DFT results

- KLaSn2O6 [I-42m], -1.5% biaxial strain in the (001) plane: PBEsol a-axis length 5.573 Å, unit-cell parameter c 8.370 Å, D_calc 6.534 g/cc, mean nearest-neighbour (NN) spacing 2.154 Å, shortest K–neighbor distance in the first coordination shell 2.708 Å, distance from potassium to the furthest atom in its first coordination sphere 3.485 Å
- 1T-SnSe2, -1.5% uniaxial strain along [1-100]: PBE+D3(BJ) a-axis length 3.801 Å, unit-cell parameter c 6.045 Å, D_calc 6.017 g/cc, mean nearest-neighbour (NN) spacing 2.714 Å, shortest Sn–neighbor distance in the first coordination shell 2.714 Å, distance from tin to the furthest atom in its first coordination sphere 2.731 Å [measured: unstrained SnSe2 (P-3m1): a = 3.811, c = 6.141 Å (diffraction); unstrained SnSe2 (trigonal, P-3m1): density 6.01 g/cm³]